Compound  Symmetry  System  Method  Remark  Result  expt.
trigonal TiSnS2Se2  P3m1, #156  -  HISS  -  calculated max. energy gap near EF 1.082 eV; calculated E_LUMO − E_HOMO 1.082 eV  -
tetragonal zinc iridium selenide ZnIr2Se4  I4_1/amd, #141  point defect S_Se, on 1 of 16 sublattice sites  PBEsol  -  calculated max. energy gap near EF 0.509 eV; calculated E_LUMO − E_HOMO 0.509 eV  -
monoclinic calcium yttrium selenide CaY2Se4  P2/m, #10  point defect Sb_Se (4-fold site), on 1 of 16 sublattice sites  HSE06  -  calculated max. energy gap near EF 0.660 eV; calculated E_LUMO − E_HOMO 0.660 eV; net spin magnetization integrated over the cell 1 μ_B; largest atomic spin magnetic moment 0.442 μ_B  -
K2NiF4-type C2S  -  point defect Mo_Si, on 1 of 5 sublattice sites  HSE06  -  calculated max. energy gap near EF 1.914 eV; calculated E_LUMO − E_HOMO 1.690 eV; net spin magnetization integrated over the cell 2 μ_B; largest atomic spin magnetic moment 1.583 μ_B  -
monoclinic Ga4BAs3Sb2  Cm, #8  -  SCAN+rVV10  -  calculated max. energy gap near EF 0.411 eV; calculated E_LUMO − E_HOMO 0.411 eV  -
monoclinic bismuth orthoborate  P2_1/c, #14  point defect P_O (site 1 of 3), on 1 of 24 sublattice sites  HSE12s  -  calculated max. energy gap near EF 2.038 eV; calculated E_LUMO − E_HOMO 1.628 eV; net spin magnetization integrated over the cell 1 μ_B; largest atomic spin magnetic moment 0.308 μ_B  -
triclinic InAl3B2P6  P1, #1  point defect Sn_In, on 1 of 4 sublattice sites  PBEsol  -  calculated max. energy gap near EF 0.512 eV; calculated E_LUMO − E_HOMO 0.000 eV  -
rhombohedral MgZnSeTe  R3m, #160  point defect Br_Se, on 1 of 16 sublattice sites  PBEsol+D3(BJ)  -  calculated max. energy gap near EF 1.504 eV; calculated E_LUMO − E_HOMO 0.000 eV  -
Cd3Hg3Se2Te4  P1  neutral Cd vacancy (site 2 of 3), 24-atom cell  TASK  -  calculated max. energy gap near EF 1.152 eV; calculated E_LUMO − E_HOMO 0.000 eV  -
monoclinic Mg3Sc2SiO8  Cm, #8  -  HSE06  -  calculated max. energy gap near EF 5.650 eV; calculated E_LUMO − E_HOMO 5.650 eV  -
tetragonal magnesium zinc oxide Mg4Zn3O7  I4/mmm, #139  -  HISS  -  calculated max. energy gap near EF 4.867 eV; calculated E_LUMO − E_HOMO 4.867 eV  -
arsenic(III) oxide  -  point defect Si_As (site 2 of 2) in a sheet, on 1 of 8 sublattice sites  r2SCAN+D3(BJ)  -  calculated max. energy gap near EF 2.409 eV; calculated E_LUMO − E_HOMO 2.409 eV  -
CuSiO3  Pmma  Sn substituting for Si, 12.5% Sn  HSE06  not the ground state  calculated max. energy gap near EF 3.473 eV; calculated E_LUMO − E_HOMO 3.473 eV; net spin magnetization integrated over the cell 8 μ_B; largest atomic spin magnetic moment 0.752 μ_B  undoped CuSiO3 (dehydrated dioptase, R-3): band gap 3.52 eV (powder, 300 K, UV-VIS reflectance)
monoclinic Hf2Sn2S5Se3  Pm, #6  point defect Cl_S (site 2 of 5), on 1 of 10 sublattice sites  r2SCAN+D3(BJ)  -  calculated max. energy gap near EF 0.987 eV; calculated E_LUMO − E_HOMO 0.000 eV  -
In2Al2AsSb3  P3m1  neutral As-on-Sb antisite (site 1 of 3), 32-atom cell  PBEsol0  -  calculated max. energy gap near EF 0.906 eV; calculated E_LUMO − E_HOMO 0.906 eV  -
trirutile zinc tantalate  -  point defect Te_Ta, on 1 of 8 sublattice sites  DD-PBE0  doubtful: a missing or small moment may come from starting with too little spin, or none  calculated max. energy gap near EF 2.006 eV; calculated E_LUMO − E_HOMO 0.000 eV; net spin magnetization integrated over the cell 0.000 μ_B; largest atomic spin magnetic moment 0.000 μ_B  undoped ZnTa2O6 (Pbcn): band gap 4.36 eV
Zn7S4Se3  R3m  P substituting for S (site 1 of 4), 25% P  HSE06  doubtful: the moment doesn't fit the electron count, so bands are partly filled on this k-mesh  calculated max. energy gap near EF 1.240 eV; calculated E_LUMO − E_HOMO 0.000 eV; net spin magnetization integrated over the cell 0.556 μ_B; largest atomic spin magnetic moment 0.319 μ_B  -
orthorhombic silicon dioxide  P2_12_12_1, #19  -  MVS  -  calculated max. energy gap near EF 6.898 eV; calculated E_LUMO − E_HOMO 6.898 eV  SiO2 (phase not stated): band gap 9.0 eV (indirect)
NaP2SbS6  P21  Ge substituting for P (site 1 of 2), 1 in 8  HSE06  -  calculated max. energy gap near EF 2.062 eV; calculated E_LUMO − E_HOMO 0.858 eV; net spin magnetization integrated over the cell 1 μ_B; largest atomic spin magnetic moment 0.138 μ_B  -
orthorhombic yttrium scandium indium nitride Y2Sc3InN6  Pmm2, #25  point defect Vac_Y^{0} (site 1 of 2), 24-atom host supercell  PBEsol  doubtful: the moment doesn't fit the electron count, so bands are partly filled on this k-mesh  calculated max. energy gap near EF 0.993 eV; calculated E_LUMO − E_HOMO 0.000 eV  -
cubic silver indium titanium selenide Ag3InTiSe4  P-43m, #215  -  TPSSh  -  calculated max. energy gap near EF 2.011 eV; calculated E_LUMO − E_HOMO 2.011 eV  -
monoclinic silicon disulfide  P2_1/c, #14  vanadium replacing silicon, on 1 of 12 sublattice sites  rVV10  doubtful  calculated max. energy gap near EF 0.941 eV  -
trigonal rubidium magnesium rhodium chloride RbMgRhCl6  P312, #149  point defect Br_Cl, on 1 of 18 sublattice sites  MS1  -  calculated max. energy gap near EF 2.650 eV; calculated E_LUMO − E_HOMO 2.650 eV  -
monoclinic cadmium zinc sulfide CdZn4S5  Cm, #8  point defect Cd_Zn^{0} (site 1 of 4), 30-atom host supercell  HSE06  -  calculated max. energy gap near EF 2.881 eV; calculated E_LUMO − E_HOMO 2.881 eV  CdZn4S5 (alloy, F-43m): band gap 3.25 eV (film, 190 nm, optical absorption)
K2Pb2O3  I213  -  vdW-DF3-opt1  -  calculated max. energy gap near EF 1.529 eV; calculated E_LUMO − E_HOMO 1.529 eV  -
monoclinic bismuth oxysulfide  C2/c, #15  -  PBEsol  -  calculated max. energy gap near EF 1.253 eV; calculated E_LUMO − E_HOMO 1.253 eV  -
monoclinic vanadium oxide VO3  C2/m, #12  point defect N_O (site 4 of 6), on 1 of 24 sublattice sites  rVV10  -  calculated max. energy gap near EF 0.562 eV; calculated E_LUMO − E_HOMO 0.082 eV  -
MgSc4ZnO8  R3m  In substituting for Zn, 1 in 4  HSE06  -  calculated max. energy gap near EF 3.911 eV; calculated E_LUMO − E_HOMO 0.849 eV; net spin magnetization integrated over the cell 1 μ_B; largest atomic spin magnetic moment 0.178 μ_B  -
cubic scandium copper sulfide Sc5CuS8  F-43m, #216  -  PBEsol  -  calculated max. energy gap near EF 0.964 eV; calculated E_LUMO − E_HOMO 0.964 eV  -
monoclinic InGa7P5As3  Pm, #6  point defect N_P (site 1 of 5), on 1 of 10 sublattice sites  HSE06  -  calculated max. energy gap near EF 0.408 eV; calculated E_LUMO − E_HOMO 0.408 eV  -
tetragonal Cs2GeCl5Br  I4mm, #107  -  r2SCAN  -  calculated max. energy gap near EF 2.993 eV; calculated E_LUMO − E_HOMO 2.200 eV  -
rhombohedral Mo2S3Se  R3m, #160  point defect S_Se^{0} (site 1 of 2), 36-atom host supercell  r2SCAN+D3(BJ)  -  calculated max. energy gap near EF 0.325 eV; calculated E_LUMO − E_HOMO 0.325 eV  Mo2S3Se (alloy, P63/mmc): optical gap 1.79 eV (1 layer, photoluminescence)